the RPA on formation and cohesion (on r2SCAN's orbitals) run on ordered Zr₀.₅Ti₁.₅As [I4mm] finished: cohesive energy E_coh from ACFDT-RPA = 5.17 eV/atom
the RPA on formation and cohesion (on r2SCAN's orbitals) run on Ir₃SiZn₂ [Cmmm] finished: cohesive energy E_coh from ACFDT-RPA = 5.17 eV/atom, formation energy in the random phase approximation = -0.43 eV/atom
the RPA on formation and cohesion (on r2SCAN's orbitals) run on P₃Sr [C2/m] finished: cohesive energy E_coh from ACFDT-RPA = 3.65 eV/atom, formation energy in the random phase approximation = -0.76 eV/atom
the RPA on formation and cohesion (on r2SCAN's orbitals) run on NTi₂Zn [P6₃/mmc] finished: cohesive energy E_coh from ACFDT-RPA = 4.80 eV/atom
the RPA on formation and cohesion (on r2SCAN's orbitals) run on Li₂S₃Si [Cmc2₁] finished: cohesive energy E_coh from ACFDT-RPA = 3.83 eV/atom, formation energy in the random phase approximation = -1.24 eV/atom
the RPA on formation and cohesion (on r2SCAN's orbitals) run on alpha-AlLiO₂ [R3̄m] finished: cohesive energy E_coh from ACFDT-RPA = 5.44 eV/atom, formation energy in the random phase approximation = -3.05 eV/atom; vs experiment: AlLiO2 (phase not stated): formation enthalpy -1190 kJ/mol (298 K)
the RPA on formation and cohesion (on r2SCAN's orbitals) run on layered CoLiO₂ finished: cohesive energy E_coh from ACFDT-RPA = 4.33 eV/atom
the RPA on formation and cohesion (on r2SCAN's orbitals) run on orthorhombic InO₃Y finished: cohesive energy E_coh from ACFDT-RPA = 5.67 eV/atom
the RPA on formation and cohesion (on r2SCAN's orbitals) run on Ga₂Ir [Cmcm] finished: cohesive energy E_coh from ACFDT-RPA = 4.73 eV/atom, formation energy in the random phase approximation = -0.501 eV/atom
the RPA on formation and cohesion (on r2SCAN's orbitals) run on FNSi [Pmn2₁] finished: cohesive energy E_coh from ACFDT-RPA = 5.40 eV/atom, formation energy in the random phase approximation = -2.08 eV/atom
the RPA on formation and cohesion (on r2SCAN's orbitals) run on Ca2Ni6P5 [I4/mmm] finished: cohesive energy E_coh from ACFDT-RPA = 4.19 eV/atom, formation energy in the random phase approximation = -0.703 eV/atom
the RPA on formation and cohesion (on r2SCAN's orbitals) run on FeCoB2 [Pmn21] finished: cohesive energy E_coh from ACFDT-RPA = 5.15 eV/atom
the RPA on formation and cohesion (on r2SCAN's orbitals) run on Co2FeGa [Fm-3m] finished: cohesive energy E_coh from ACFDT-RPA = 4.09 eV/atom
the RPA on formation and cohesion (on r2SCAN's orbitals) run on NaPt₄Si₃ [P4/mmm] finished: cohesive energy E_coh from ACFDT-RPA = 5.20 eV/atom, formation energy in the random phase approximation = -0.605 eV/atom
the RPA on formation and cohesion (on r2SCAN's orbitals) run on Li3BN2 [P21/c] finished: cohesive energy E_coh from ACFDT-RPA = 4.16 eV/atom, formation energy in the random phase approximation = -0.92 eV/atom; vs experiment: Li3BN2 (P42/mnm): formation enthalpy -534 kJ/mol (give or take 0.029)
the RPA on formation and cohesion (on r2SCAN's orbitals) run on Ir₂SiY₂ [C2/c] finished: cohesive energy E_coh from ACFDT-RPA = 6.49 eV/atom, formation energy in the random phase approximation = -0.99 eV/atom
the RPA on formation and cohesion (on r2SCAN's orbitals) run on Br₂HN₃Sr₆ [P3̄m1] finished: cohesive energy E_coh from ACFDT-RPA = 3.58 eV/atom, formation energy in the random phase approximation = -1.24 eV/atom
the RPA on formation and cohesion (on r2SCAN's orbitals) run on hexagonal Si₂Ta finished: cohesive energy E_coh from ACFDT-RPA = 6.10 eV/atom, formation energy in the random phase approximation = -0.436 eV/atom; vs experiment: formation enthalpy -116.8 kJ/mol
the RPA on formation and cohesion (on r2SCAN's orbitals) run on AsCu₃O₄ [I4̄2m] finished: cohesive energy E_coh from ACFDT-RPA = 3.63 eV/atom
the RPA on formation and cohesion (on r2SCAN's orbitals) run on CTiZr [C2/m] finished: cohesive energy E_coh from ACFDT-RPA = 6.56 eV/atom
the RPA on formation and cohesion (on r2SCAN's orbitals) run on Sb2AsS2 [C2/m] finished: cohesive energy E_coh from ACFDT-RPA = 2.97 eV/atom, formation energy in the random phase approximation = -0.221 eV/atom
the RPA on formation and cohesion (on r2SCAN's orbitals) run on Ba₃O₇Sc₂ [I4/mmm] finished: cohesive energy E_coh from ACFDT-RPA = 5.58 eV/atom, formation energy in the random phase approximation = -3.04 eV/atom
the RPA on formation and cohesion (on r2SCAN's orbitals) run on FeRhS4 [P21/c] finished: cohesive energy E_coh from ACFDT-RPA = 3.95 eV/atom, formation energy in the random phase approximation = -0.48 eV/atom
the RPA on formation and cohesion (on r2SCAN's orbitals) run on O₂Sn [I4̄2d] finished: cohesive energy E_coh from ACFDT-RPA = 4.20 eV/atom; vs experiment: O2Sn (P42/mnm): cohesive energy 1381.1 kJ/mol (standard enthalpy of atomisation at 298 K)